{"formula": "As3 Ga2 In2 P1", "sg": "P3m1", "case": "+3.6% [0001] uniaxial strain", "xc": "vdW-DF3-opt2", "energy relative to the unstrained cell [meV/atom]": 10.96, "uniaxial stress, positive in tension [GPa]": 3.947}
{"formula": "V5Ga", "sg": "Cmmm", "xc": "r²SCAN+rVV10", "volume [Å³/atom]": 13.3}
{"formula": "C1 Ge1 Si1", "sg": "Imm2", "case": "+3% [100] uniaxial strain", "xc": "r2SCAN", "lattice constant a [Å]": 3.494, "lattice constant b [Å]": 3.424, "lattice constant c [Å]": 14.54, "density [g/cm³]": 4.303, "mean distance to the nearest neighbour [Å]": 2.069, "shortest distance from C to its first shell of neighbours [Å]": 2.013}
{"formula": "WMoS4", "sg": "Cm", "xc": "r²SCAN50", "computed band gap [eV]": 3.25, "measured": "WMoS4 (alloy, P63/mmc): band gap 1.4 eV (photoluminescence at ambient conditions)"}
{"formula": "C1 Mo2 N1 Zr2", "sg": "P2/m", "xc": "HSEsol", "volume [Å³/atom]": 13.8}
{"formula": "CuAgZnSiSTe3", "sg": "P1", "xc": "LAK", "remark": "doubtful: it includes the strain energy of another functional's geometry", "formation energy [eV/atom]": -0.31}
{"formula": "Ti2Ni", "sg": "I4/mmm", "case": "+2.4% biaxial strain in the (001) plane", "xc": "LDA", "density of states within about 0.2 eV of the Fermi level [states/eV per atom]": 0.708, "mean Fermi velocity [10⁵ m/s]": 3.617, "energy relative to the unstrained cell [meV/atom]": 9.952, "mean in-plane stress, positive in tension [GPa]": 5.100}
{"formula": "Bi1 Br2 La1 O2", "sg": "P4mm", "xc": "HSE06", "computed smallest direct gap [eV]": 3.666, "hole mass (harmonic mean over directions) [m_e]": 1.304}
{"formula": "In1 N2 Sc1", "sg": "R-3m", "case": "+0.8% isotropic strain within the (0001) plane", "xc": "PBEsol", "energy relative to the unstrained cell [meV/atom]": 2.005, "mean in-plane stress, positive in tension [GPa]": 3.420}
{"formula": "Br4 Cs1 In2 Na1", "sg": "P2/m", "xc": "r2SCAN", "mean distance from the Cs site to its 6 nearest neighbours [Å]": 3.476}
{"formula": "Au1 Cd1 Ni1 Sr1", "sg": "R3m", "case": "+1.5% isotropic strain within the (11-20) plane", "xc": "r2SCAN", "volume [Å³/atom]": 23.8}
{"formula": "Br3 Cl4 I1 N4", "sg": "P-1", "xc": "HSE06+D3(BJ)", "computed band gap [eV]": 2.85}
{"formula": "Pb4 S3 Se2 Sn1", "sg": "Imm2", "xc": "r2SCAN", "remark": "without LO-TO splitting", "highest zone-center phonon frequency [cm-1]": 223}
{"formula": "F6 La1 Pb1 Rb1", "sg": "P3", "xc": "r2SCAN", "density [g/cm³]": 6.226, "mean distance to the nearest neighbour [Å]": 2.504, "lattice constant a [Å]": 6.641, "lattice constant c [Å]": 3.810, "mean distance from the Rb site to its 9 nearest neighbours [Å]": 2.874}
{"formula": "Al2 C4 Mo3 W3", "sg": "P-3m1", "xc": "HISS", "computed band gap [eV]": 0.00}
{"formula": "Cu2SnTe3", "sg": "Imm2", "case": "+3% biaxial strain in the (010) plane", "xc": "r²SCAN+SOC", "volume [Å³/atom]": 29.9}
{"formula": "Cd1 Mg2 Te3", "sg": "Cmc21", "xc": "PBEsol", "formation energy [eV/atom]": -0.68}
{"formula": "As3 Ga1 In3 Sb1", "sg": "Amm2", "xc": "LDA", "bulk modulus [GPa]": 58}
{"formula": "In1 Mg3 Ni2 Rh2", "sg": "Fmmm", "case": "-3% isotropic strain within the (100) plane", "xc": "PET-MAD-S 1.6 (machine-learned potential)", "volume [Å³/atom]": 14.2}
{"formula": "C1 N1 Zr2", "sg": "Pmma", "xc": "HSEsol", "density of states within about 0.2 eV of the Fermi level [states/eV per atom]": 0.381}
{"formula": "zinc-blende germanium carbide", "sg": "F-43m", "xc": "HSE06", "computed band gap [eV]": 2.39}
{"formula": "Cu7 Ir1", "sg": "P4/mmm", "xc": "PET-OMAD-S (machine-learned potential)", "formation energy [eV/atom]": 0.06}
{"formula": "cubic barium silicide", "case": "-2.4% isotropic strain within the (001) plane", "xc": "HSE06", "computed smallest direct gap [eV]": 0.333, "energy relative to the unstrained cell [meV/atom]": 9.917, "mean in-plane stress, positive in tension [GPa]": -2.644, "measured": "BaSi2 (Pnma): smallest direct gap 1.39 eV (film, 500 nm, 295 K, direct absorption edge from photocurrent spectrum)"}
{"formula": "Ag1 Cs1 Hg1 Se2", "sg": "I-4m2", "xc": "PBEsol", "formation energy [eV/atom]": -0.53}